{"formula": "InAuPdSn", "sg": "P3m1", "xc": "PET-MAD-S 1.6 (machine-learned potential)", "elastic stiffness coefficient c44 [GPa]": 44.29, "Poisson's ratio from the Hill-averaged bulk and shear moduli": 0.379}
{"formula": "ordered Na0.4Li0.6F", "sg": "I4/mmm", "xc": "PET-MAD-S 1.6 (machine-learned potential)", "elastic stiffness coefficient c44 [GPa]": 21.07}
{"formula": "Co3Pd4Sn4", "sg": "P3m1", "xc": "SevenNet-0 (machine-learned potential)", "elastic stiffness coefficient c44 [GPa]": 12.78, "Poisson's ratio from the Hill-averaged bulk and shear moduli": 0.430, "speed of sound (longitudinal, polycrystalline) [km/s]": 3.983, "v_t (polycrystal) [km/s]": 1.399, "Debye temperature from elastic constants [K]": 185.3}
{"formula": "TiCu", "sg": "P-6m2", "xc": "EAM (force field)", "remark": "doubtful: it relaxed to a cell whose proportions differ from the given one's by over 8%", "elastic stiffness coefficient c44 [GPa]": 37.04, "Poisson's ratio from the Hill-averaged bulk and shear moduli": 0.345, "speed of sound (longitudinal, polycrystalline) [km/s]": 4.795, "v_t (polycrystal) [km/s]": 2.334, "Debye temperature from elastic constants [K]": 316.1, "experiment": "Cu0.5Ti0.5 (alloy, amorphous): Debye temperature = 326 K (calorimetric, melt-spun ribbon, from low-temperature T^3 term, pulse calorimetry); TiCu (amorphous): Poisson's ratio = 0.36 (293 K)"}
{"formula": "CsTlCl2", "sg": "P-3m1", "xc": "PET-MAD-S 1.6 (machine-learned potential)", "elastic stiffness coefficient c44 [GPa]": 10.76, "Poisson's ratio from the Hill-averaged bulk and shear moduli": 0.331, "speed of sound (longitudinal, polycrystalline) [km/s]": 2.405, "v_t (polycrystal) [km/s]": 1.208, "Debye temperature from elastic constants [K]": 120.4}
{"formula": "trigonal Te", "sg": "P3121", "xc": "GGA-PBEsol", "elastic stiffness coefficient c44 [GPa]": 45.66, "Poisson's ratio from the Hill-averaged bulk and shear moduli": 0.235, "speed of sound (longitudinal, polycrystalline) [km/s]": 3.204, "v_t (polycrystal) [km/s]": 1.885, "Debye temperature from elastic constants [K]": 195.9, "experiment": "C44 = 31.8 GPa (single crystal), Poisson's ratio = 0.33 (hexagonal), longitudinal speed of sound = 2610 m/s (hexagonal, 293 K), transverse speed of sound = 1.41 km/s (polycrystal, 98% dense, ultrasonic pulse-echo), Debye temperature = 153 K (low temperature limit)"}
{"formula": "Ga3Al3P5As", "sg": "P3m1", "xc": "GFN1-xTB (tight binding)", "elastic stiffness coefficient c44 [GPa]": 24.83}
{"formula": "YB2", "sg": "P6/mmm", "case": "using the ScB2 cell parameters", "xc": "PET-OMAD-S (machine-learned potential)", "elastic stiffness coefficient c44 [GPa]": 272.9, "Poisson's ratio from the Hill-averaged bulk and shear moduli": 0.214, "speed of sound (longitudinal, polycrystalline) [km/s]": 9.211, "v_t (polycrystal) [km/s]": 5.555, "Debye temperature from elastic constants [K]": 853.7}